Calculated properties

crystal  symmetry  case  functional  volume [Å³ per atom]  measured
SnAuLa  P-6m2  no spin  r2SCAN meta-GGA  26.4  -
GaSc3C  Cmcm  -  r2SCAN meta-GGA  17.9  -
Nb2CeO6  Pbcn  -  r2SCAN+U  13.1  -
antifluorite PtK2Cl6  Fm-3m  -  HSEsol  25.6  volume 25.24 Å³/atom (120 K, diffraction)
RhSi5C4  P-4m2  -  DFT (PBE)  11.2  -
NiBaC2  Amm2  -  r2SCAN meta-GGA  15.7  -
AuLu2NaO4  R-3m  -  r2SCAN meta-GGA  14.6  -
half-Heusler ZnNiSb  -  -  r2SCAN meta-GGA  17.0  -
CrZnSe2  I-42d  -  DFT (PBE)  24.0  -
W2MnRuP4  Pc  -  r2SCAN meta-GGA  14.2  -
hexagonal InFeO3  -  -  r2SCAN+rVV10  11.7  volume 11.67 Å³/atom (296 K, diffraction)
RhSbSe  Pca2_1  -  r2SCAN+D4  19.9  -
AuK2  I4/mmm  -  DFT (PBE)  44.5  -
Mg3Ni2Si  Fd-3m  -  r2SCAN meta-GGA  14.8  -
PtYSb  P6_3mc  -  r2SCAN meta-GGA  22.5  PtYSb (F-43m): volume 23.05 Å³/atom (diffraction)
AlYCaO4  I4mm  -  DFT (PBE)  11.4  -
CdNa2O2  P2_1/c  -  r2SCAN meta-GGA  14.7  -
K2CuBi  Cmcm  -  DFT (PBE)  35.2  -
BaMnCuAs2  I-4m2  -  r2SCAN meta-GGA  22.1  -
Ba3P14  R32  -  r2SCAN+rVV10  26.3  Ba3P14 (P21/c): volume 24.94 Å³/atom (diffraction)
NaBC  P63/mmc  -  r2SCAN meta-GGA  9.4  -
K3CdTl5  Cmcm  -  r2SCAN+rVV10  35.4  -
AlZn2CsTe4  P2  -  DFT (PBE)  41.0  -
Ta3MoCN3  Imm2  -  r2SCAN+rVV10  10.6  -